Simulation summary

[r2SCAN] rhombohedral Sr24Nb15TeO64 in R3m, rhombohedral: calculated density = 4.72 g/cm³, decomposition energy ΔEd (compound minus competing phases) = 81 meV atom⁻¹, cohesive energy Ec = 6.18 eV per atom
[PBEsol] cubic MnNi7 in Fm-3m, cubic: total magnetic moment per atom = 0.94 Bohr magnetons per atom
[r2SCAN+rVV10] rhombohedral CaHfN2 in R-3m, rhombohedral: calculated density = 7.94 g/cm³, decomposition energy ΔEd (compound minus competing phases) = -187 meV atom⁻¹, cohesive energy Ec = 6.51 eV per atom
[r2SCAN+rVV10] orthorhombic RbCuZrSe3 in Cmcm, orthorhombic (remark: another defect is cheaper): minimum site-exchange energy of two unlike atoms = 2.17 eV
[HSE06] scheelite-type PbMoO4: computed minimum vertical gap between the valence and conduction bands = 4.12 eV, computed SOC-corrected band gap = 3.81 eV, calculated density = 6.70 g/cm³, decomposition energy ΔEd (compound minus competing phases) = -75 meV atom⁻¹ [measured: density 6.92 g/cm³ (scheelite)]
[the study of adsorption in HSE06 (starting from r2SCAN's structures)] rhombohedral K3Ag3As2 in R-3m, rhombohedral, (0001) facet: HSE06 adsorption energy of CO = -0.13 eV
[r2SCAN] tetragonal CaCuSF in P4/nmm, tetragonal: total magnetic moment per atom = 0.00 Bohr magnetons per atom
[r2SCAN] orthorhombic SrLa2Al2O7 in Cmcm, orthorhombic: calculated density = 6.16 g/cm³, decomposition energy ΔEd (compound minus competing phases) = 4 meV atom⁻¹, cohesive energy Ec = 6.58 eV per atom
[the study of adsorption in the RPA (on RPBE's orbitals and structures)] tetragonal Er2CuSb4 in P-4m2, tetragonal, (001) facet: energy of on-top CO relative to the most favourable alternative site in the random-phase approximation = -0.12 eV
[r2SCAN] pyrite-type CdS2 in Pa-3, (100) surface: r2SCAN molecular adsorption energy of H2 = -0.06 eV
[HSEsol] monoclinic Cu8Mg4Ge4AsTe15 in Cm, monoclinic: mean atomic volume = 27.2 Å3/atom
[r2SCAN+rVV10] behierite (TaBO4): total magnetic moment per atom = 0.00 Bohr magnetons per atom
[PBEsol] Ti3C2As in P63/mmc: enthalpy of formation = -0.97 eV per atom
[r2SCAN] monoclinic Al2Ge2O7 in C2/c, monoclinic, (11-1) facet: surface energy per unit area = 1.18 J/m2
[r2SCAN+rVV10] Sc2InSe in P63/mmc: modulus of rigidity (G) = 44 GPa, E-modulus = 111 GPa
[HSE06] tetragonal Sr8Pd23MoO32 in I-4m2, tetragonal (remark: the magnetic order is undecided): total magnetic moment per atom = 0.04 Bohr magnetons per atom
[r2SCAN] rhombohedral Hf16Ti16C32O in R3m, rhombohedral, NM calculation: mean atomic volume = 11.3 Å3/atom
[r2SCAN] hexagonal Sr3PbI8 in P63mc, hexagonal: total magnetic moment per atom = 0.00 Bohr magnetons per atom
[r2SCAN+U+rVV10] MnSn2O6 in P42/mnm: mean atomic volume = 11.1 Å3/atom
[HSE06 with spin-orbit coupling where it matters, over all directions] rhombohedral TlY3O6 in R-3, rhombohedral: average electron effective mass = 0.56 m0
[r2SCAN] trigonal Ni25Si9 in P-3, trigonal: bulk elastic modulus = 225 GPa
[HSE06] calcite-type FeBO3: HSE06 bulk modulus = 198 GPa, elastic shear modulus μ at the HSE06 level = 105 GPa, HSE06 Young's modulus = 267 GPa [measured: bulk modulus 188 GPa (synchrotron powder XRD in a diamond anvil cell at room temperature), shear modulus 115.1 GPa (trigonal, 298 K, Hill average of single-crystal stiffnesses, Brillouin scattering)]
[r2SCAN] BiRuO5 in P1: calculated density = 5.51 g/cm³, decomposition energy ΔEd (compound minus competing phases) = 127 meV atom⁻¹, cohesive energy Ec = 4.16 eV per atom
[r2SCAN+rVV10] orthorhombic Nb14S5 in Pnma, orthorhombic: total magnetic moment per atom = 0.00 Bohr magnetons per atom
[r2SCAN] Ni3Sn-type ZrNi3: mean atomic volume = 12.8 Å3/atom [measured: volume 13.13 Å³/atom (diffraction)]
[r2SCAN+rVV10] tetragonal ordered Mg0.5Cd0.5Se in P-4m2, tetragonal: calculated density = 4.50 g/cm³, decomposition energy ΔEd (compound minus competing phases) = 14 meV atom⁻¹, cohesive energy Ec = 3.22 eV per atom
[r2SCAN] triclinic K4UO5 in P-1, triclinic: volumetric strain ΔV/V0 due to filling with Li = 3.7 %, average lithium insertion voltage = 0.65 V, mean binding energy of lithium atoms in the host's interstices = 0.65 eV, inserted Li per f.u. = 1, decomposition energy after filling with lithium (negative if stable) = 29 meV atom⁻¹
[r2SCAN] Zr2GaC MAX phase, cobalt at an interstitial site: change in cell volume induced by one extra cobalt atom = 3.3 Å3, change in total magnetic moment of the cell on adding one Co atom = 1.39 μ_B
[HSE06+D3] Bi4Te3S3 in R3m: enthalpy of formation = -0.33 eV per atom
[r2SCAN] tetragonal PdZn4 in I4/m, tetragonal: bulk elastic modulus = 123 GPa
[r2SCAN] tetragonal La6Sn3O2 in I4/mmm, tetragonal, (001) facet (remark: on (001), next to La and Sn, at a higher saddle than the lowest, with the bond at 1.90 Å): r2SCAN TS energy for N2 dissociation relative to the gas-phase molecule and clean surface = 0.756 eV
[r2SCAN+D4] monoclinic Sb2PSe2 in C2/m, monoclinic: computed band gap = 0.18 eV